Calculated properties

Task: estimate the DFT-PBEsol result for SnTi₂SrO₆ (P4/mmm, #123).
Answer: V/N 11.9 Å^3/atom

Task: estimate the DFT-PBEsol result for ordered Ta₀.₅Nb₀.₅N (P6̄, #174).
Answer: V/N 11.2 Å^3/atom

Task: estimate the MACE-MPA-0 (machine-learned potential) result for Al (Fm-3m).
Answer: V/N 16.5 Å^3/atom
As measured, it has a volume of 16.60 Å³/atom (diffraction).

Q: What does PET-MAD-S 1.6+D3(BJ) (machine-learned potential) give for Y₂GaInSc₂N₆ (C2, #5)?
A: The V/N is 12.3 Å^3/atom.